Calculated properties

HSE06 predicts that CsNbSeS2 (P-1) has a theoretical E_gap of 0.3 eV. HSE06 predicts that RaInIO6 (P312) has a theoretical E_gap of 3.9 eV. HSE06 predicts that Rb2ThUN4 (P2/m) has a theoretical E_gap of 2.4 eV. r2SCAN gives CeCd3P3 (P63/mmc) a theoretical E_gap of 0.8 eV. When it is measured, the band gap is 0.75 eV (hexagonal ScAl3C3-type, powder, diffuse reflectance). r2SCAN predicts that K2CeUO6 (Fm-3m) has a theoretical E_gap of 2.2 eV. r2SCAN+rVV10 predicts that α-ZnC2O4·2H2O has a theoretical E_gap of 3.5 eV. HSE06 gives WS8Cl6 (P-1) a theoretical E_gap of 1.1 eV. HSE06 predicts that RbBiCrI6 (C2) has a theoretical E_gap of 2.5 eV.